Computed values

Pb2Sn2TeSSe2 (P4/mmm), -0.75% biaxial strain parallel to (100); PET-OMat-S (machine-learned potential); average volume per atom 29 A^3/atom
ordered InSe0.5S0.5 (R3m); PET-OMat-S+D3(BJ) (machine-learned potential); average volume per atom 28 A^3/atom
ordered HgS0.25Se0.75 (P3m1); PET-OMat-S (machine-learned potential); average volume per atom 30 A^3/atom
2H-SnS2 (P-3m1), -2.4% biaxial strain in the (0001) plane; LDA; average volume per atom 21 A^3/atom
B2 NiGa (Pm-3m); PBEsol; average volume per atom 12 A^3/atom; vs expt.: volume = 12.09 Å³/atom (diffraction)
ordered Sn0.25Si0.75 (Fmm2), -1.5% biaxial strain parallel to (010); PBE; average volume per atom 25 A^3/atom
TaNb2C3 (Immm); PET-MAD-S 1.6 (machine-learned potential); average volume per atom 11 A^3/atom
ordered Ga2S1.5Te1.5 (C2/m); r2SCAN+rVV10; average volume per atom 24 A^3/atom
Nb2CN (R-3m); PBEsol; average volume per atom 11 A^3/atom
GdCdZn10 (Imma); PBE+U; average volume per atom 17 A^3/atom
SnSi2 (I4/mmm), -2.25% biaxial strain in the (110) plane; GFN1-xTB (tight binding); average volume per atom 16 A^3/atom
ordered Ge0.5Si0.5O2 (F-43m); rigid-ion Morse (force field); average volume per atom 19 A^3/atom